First-principles data

Mo3IrCuAl3 (P3m1)
functional: PET-MAD-S 1.6 (machine-learned potential)
bulk modulus B0: 164 GPa

CdZn2Te3 (Cm), ordering with Cm symmetry, 44% of pairs unlike
functional: Stillinger-Weber (force field)
bulk modulus B0: 52 GPa

1T-TiSe2 (P-3m1)
functional: optB88-vdW
bulk modulus B0: 35 GPa

Sn6O (P-31m)
functional: GFN1-xTB (tight binding)
remark: doubtful: it relaxed to a cell whose proportions differ from the given one's by over 8%
bulk modulus B0: 185 GPa

ordered Sc0.5In0.5N (R-3m)
functional: rev-vdW-DF2
bulk modulus B0: 185 GPa

ordered Ga0.75Al0.25P0.5Sb0.5 (Amm2)
functional: DFT (PBE)
bulk modulus B0: 58 GPa

Cd2ZnN2 (I4/mmm)
functional: MACE-MPA-0 (machine-learned potential)
bulk modulus B0: 104 GPa

ordered In0.75Ga0.25P0.25Sb0.75 (Pmm2)
functional: DFT (PBE)
bulk modulus B0: 42 GPa

Sc2GaN3 (P4/mmm)
functional: DFT (PBEsol)
bulk modulus B0: 210 GPa

HfTe2 (P63mc)
functional: PBE+D3(BJ)
bulk modulus B0: 30 GPa

Ni7Si4 (P-6m2)
functional: DFT (PBEsol)
bulk modulus B0: 207 GPa

body-centered cubic Mo
functional: DFT (PBEsol)
bulk modulus B0: 278 GPa
observed: bulk modulus 262 GPa (bcc, 298 K, from elastic constants)

Al3Ta3N8 (R-3m)
functional: PET-OMAD-S (machine-learned potential)
bulk modulus B0: 229 GPa

Ta2NbAl9 (C2/m)
functional: MACE-MPA-0 (machine-learned potential)
bulk modulus B0: 161 GPa

rock-salt LaN (Fm-3m)
functional: MACE-MPA-0 (machine-learned potential)
bulk modulus B0: 124 GPa
observed: bulk modulus 135 GPa (rocksalt (B1), powder, 300 K, high-pressure XRD)

ordered Zn0.25Cd0.75Se0.5Te0.5 (P3m1)
functional: DFT (PBE)
bulk modulus B0: 40 GPa